First-principles data

r2SCAN run on Ti2V2Ir (No. 139) finished: average volume per atom = 14.5 Å³/atom
PBEsol run on Re8CrFeSi6 (No. 121) finished: average volume per atom = 13.0 Å³/atom
PBEsol run on CoIrAl6 (No. 8) finished: average volume per atom = 14.7 Å³/atom
PET-OMat-S (machine-learned potential) run on CoNiSi4 (No. 59) finished: average volume per atom = 12.9 Å³/atom
r2SCAN run on PbCrO4 (No. 88) finished: average volume per atom = 14.0 Å³/atom [experimental value: PbCrO4 (P21/c): volume 14.62 Å³/atom (diffraction)]
PET-MAD-S 1.6 (machine-learned potential) run on Sn4PbHgSe6 (No. 12) finished: average volume per atom = 27.1 Å³/atom
MACE-MPA-0+D3(BJ) (machine-learned potential) run on HfZrTiPtS8 (P2/m) finished: average volume per atom = 20.3 Å³/atom
PET-OMat-S (machine-learned potential) run on Co4PdNi (P-6m2) finished: average volume per atom = 11.7 Å³/atom
r2SCAN run on Nb3Ge2 (No. 127) finished: average volume per atom = 16.7 Å³/atom
HISS run on TiCoPtAl (I-4m2) finished: average volume per atom = 13.4 Å³/atom
r2SCAN+D3(BJ) run on Sb4S3Se3 (Pmc21) finished: average volume per atom = 25.7 Å³/atom
HSE06 run on ZrNb7Ni (No. 44) finished: average volume per atom = 17.6 Å³/atom
r2SCAN+D3(BJ) run on Cu5Zn4In (No. 123) finished: average volume per atom = 13.0 Å³/atom
PBEsol run on Sc4BiTe3 (No. 25) finished: average volume per atom = 25.2 Å³/atom
PET-OMat-S (machine-learned potential) run on W8Cr (No. 139) finished: average volume per atom = 15.7 Å³/atom
LDA run on Ni5Ag3 (Cmmm) finished: average volume per atom = 12.3 Å³/atom
r2SCAN run on WVO4 (No. 113) finished: average volume per atom = 10.3 Å³/atom
PBEsol run on Ti5V7 (P-3m1) finished: average volume per atom = 14.6 Å³/atom
SOGGA run on MgTa2S4 (Pnnm) finished: average volume per atom = 17.3 Å³/atom
MACE-MPA-0 (machine-learned potential) run on Pb4SnSSe4 (No. 12) finished: average volume per atom = 29.1 Å³/atom
ωB97X run on Mg2CdO3 (No. 15) finished: average volume per atom = 10.9 Å³/atom
PET-OMat-S (machine-learned potential) run on TiAuAl (No. 187) finished: average volume per atom = 16.8 Å³/atom
r2SCAN run on AsTe2 (C2/m) finished: average volume per atom = 33.1 Å³/atom
SevenNet-0 (machine-learned potential) run on Sn2BO3Cl (No. 150) finished: average volume per atom = 18.8 Å³/atom
PET-OMat-S (machine-learned potential) run on Cu2InAlTe4 (No. 82) finished: average volume per atom = 29.5 Å³/atom
PBEsol run on Ti6V2FePt3N3 (No. 12) (remark: doubtful: it relaxed to a cell whose proportions differ from the given one's by over 8%) finished: average volume per atom = 12.6 Å³/atom
PET-MAD-S 1.6 (machine-learned potential) run on Ta2Ti3Nb4 (No. 69) finished: average volume per atom = 17.8 Å³/atom
PET-OMAD-S (machine-learned potential) run on La2AuAl6Ge4 (No. 166) finished: average volume per atom = 21.0 Å³/atom
PET-OMAD-S (machine-learned potential) run on LiMgCu12Al2 (Imm2) finished: average volume per atom = 12.0 Å³/atom
r2SCAN run on Co21NiPt2 (No. 71) finished: average volume per atom = 11.3 Å³/atom
MACE-MPA-0 (machine-learned potential) run on Ti4CoPd (No. 123) (remark: doubtful: it relaxed to a cell whose proportions differ from the given one's by over 8%) finished: average volume per atom = 15.2 Å³/atom
SOGGA run on Ba2UMnS6 (No. 225) finished: average volume per atom = 23.4 Å³/atom